Q: What does GGA-PBE give for a sheet of Pt4S4TeSe3 (remark: doubtful)?
A: The ionization potential (IP) is 6.23 eV.

Task: estimate the LDA result for the (010) facet of cadmium antimonide (CdSb) in Pbca, orthorhombic (12.2 Å thick film).
Answer: electron affinity (EA) 4.23 eV

Task: estimate the r²SCAN result for a sheet of orthorhombic GeS in Pnma (4 layers).
Answer: me* 1.55 m₀

When bulk Si (4-layer polytype, P63/mmc) is measured, the band gap is 1.2 eV (optical transmission).
Q: What does GLLB-SC give for hexagonal diamond silicon(112̄0) (H-passivated thin film, t = 9.6 Å)?
A: The computed band gap Eg is 2.21 eV.

Task: estimate the HSE06@PBE result for TaNbO₅(100) in Pmn2₁, orthorhombic (9.6 Å thick film).
Answer: computed lowest direct band-gap energy E_dir 4.238 eV

Task: estimate the PET-OMat-S (machine-learned potential) result for the point defect Bi_{Zr} in PZT 50/50 (Pb₂ZrTiO₆) in P4mm, tetragonal (1/4 substitution) (remark: doubtful: it relaxed to a cell whose proportions differ from the given one's by over 8%).
Answer: energy of substitution 7.78 eV

Q: What does LDA give for Hf₂Ti₂CN in Pm, monoclinic?
A: The density of states N(E) averaged over approximately EF ± 0.4 eV is 0.583 states/eV per atom.

Task: estimate the vdW-DF result for Na₃LiS₄ in P6̄m2, hexagonal.
Answer: me* 0.49 m₀

Q: What does r²SCAN give for the point defect As_{Si} in Ru₂GeSi in P4/mmm, tetragonal (25% As doping)?
A: The a-axis length is 2.980 Å, the unit cell dimension c is 5.976 Å, the avg. dopant–NN distance (8 neighbors) is 2.576 Å and the relative variation of the volume per atom is 1.810 %.

Task: estimate the PET-OMAD-S (machine-learned potential) result for the neutral point defect Liᵢ in Li₂Si in R3̄m, rhombohedral (24-atom cell, Si-rich growth conditions).
Answer: formation energy -0.41 eV

Task: estimate the r²SCAN result for Hf₂Ta₃Nb₃C₈ in P1, triclinic.
Answer: a-axis length 3.191 Å, length of lattice vector b 5.522 Å and unit cell dimension c 10.58 Å

When Ta (Im-3m) is measured, the mean surface energy is 2.5 J/m² (solid-vapor, at the melting point).
Task: estimate the PW91 result for body-centered cubic tantalum(110) (21.1 Å thick film) (remark: doubtful: it includes the strain energy of another functional's geometry).
Answer: E_surf 2.26 J/m^2

Task: estimate the r²SCAN result for Ga₂Al₂GeO₈ in C2/m, monoclinic.
Answer: minimum distance between any two atoms 1.814 Å

Q: What does GGA-PBE give for In2AlGaO6 in R3?
A: The cell volume per atom is 11.3 Å³ per atom.

Q: What does GGA-PBEsol give for the neutral point defect Hᵢ in platinum (Pt) in Fm3̄m, cubic (27-atom host supercell)?
A: The density of states N(E) averaged over approximately EF ± 0.4 eV is 1.358 states/eV per atom.

Task: estimate the GGA-PBEsol result for In₂AlSb₃(112̄0) in P3m1, trigonal (6.8 Å thick film).
Answer: ionization potential (IP) 4.73 eV

Task: estimate the GGA-PBEsol result for a sheet of TaW3S8 (remark: doubtful: it includes the strain energy of another functional's geometry).
Answer: E_form -0.99 eV atom⁻¹

Task: estimate the PBE+D3(BJ) result for the neutral point defect Hfᵢ in CdI2-type hafnium disulfide (27-atom host supercell).
Answer: max. displacement of host atoms 0.165 Å

Q: What does revPBE give for the (100) facet of rhodium ditelluride (RhTe₂) in Pnnm, orthorhombic (8.1 Å thick film)?
A: The density of states N(E) averaged over approximately EF ± 0.2 eV is 0.638 states/eV per atom.

Task: estimate the r2SCAN+rVV10 result for a nanosheet of LaBiO₂I₂ in P4mm, tetragonal (number of layers: 2) (remark: doubtful).
Answer: electron affinity (EA) 5.35 eV

Task: estimate the GGA-PBEsol result for W₂Mo₅(001) in C2/m, monoclinic (10.3 Å thick film).
Answer: density of states N(E) averaged over approximately EF ± 0.2 eV 0.868 states/eV per atom

Task: estimate the PET-MAD-S 1.6 (machine-learned potential) result for the (100) surface of Co2NiSi6 in I4/mmm (7.5 Å film).
Answer: E_surf 1.73 J/m^2

Task: estimate the PBE+SOC result for LiScSe2 in R3m.
Answer: computed band gap Eg 1.56 eV

Task: estimate the GGA-PBE result for the point defect F_{O} (2-fold site) in BaSr₂MgGe₂O₈ in P3̄m1, trigonal (1/16 substitution).
Answer: a-axis length 5.687 Å, unit cell dimension c 7.321 Å, average distance from the dopant atom to the nearest neighboring atom 2.217 Å and relative variation of the volume per atom 1.912 %